Computed values

[DFT (r2SCAN)] Mn in I-43m: largest atomic magnetic moment = 3.93 μB, magnetization = 0.301 T, absolute spin polarisation at the Fermi level = 14 %; vs expt.: ordered moment 0.6 μB (for Mn)
[DFT (r2SCAN)] orthorhombic Y3Au in Pnma: largest atomic magnetic moment = 0.06 μB, magnetization = 0.05 T, absolute spin polarisation at the Fermi level = 10 %, energy of the lowest non-ferromagnetic order relative to the ferromagnetic state = 6 meV per magnetic atom
[DFT (r2SCAN)] tetragonal FePd6Au in P4/mmm: largest atomic magnetic moment = 3.56 μB, magnetization = 0.52 T, absolute spin polarisation at the Fermi level = 58 %, energy of the lowest non-ferromagnetic order relative to the ferromagnetic state = 25 meV per magnetic atom
[r²SCAN+U] orthorhombic Ba5Ti4MoO15 in Cmmm: largest atomic magnetic moment = 1.09 μB, magnetization = 0.00 T, absolute spin polarisation at the Fermi level = 0.00 %, energy of the lowest non-ferromagnetic order relative to the ferromagnetic state = -23 meV per magnetic atom
[r²SCAN+U] tetragonal Ni18MnO20 in I4/mmm: largest atomic magnetic moment = 2.66 μB, magnetization = 0.10 T, energy of the lowest non-ferromagnetic order relative to the ferromagnetic state = -99 meV per magnetic atom
[DFT (r2SCAN)] triclinic CaGd4O7 in P-1 (remark: the magnetic order is undecided): largest atomic magnetic moment = 6.86 μB, magnetization = 0.23 T, energy of the lowest non-ferromagnetic order relative to the ferromagnetic state = -4 meV per magnetic atom
[r²SCAN+U] rhombohedral RbCrF6 in R-3 (remark: the magnetic order is undecided): largest atomic magnetic moment = 0.87 μB, magnetization = 0.097 T, energy of the lowest non-ferromagnetic order relative to the ferromagnetic state = 0.0 meV per magnetic atom
[DFT (r2SCAN)] Ti2Mn3Ge in P63/mmc (remark: the magnetic order is undecided): largest atomic magnetic moment = 2.62 μB, magnetization = 0.14 T, absolute spin polarisation at the Fermi level = 29 %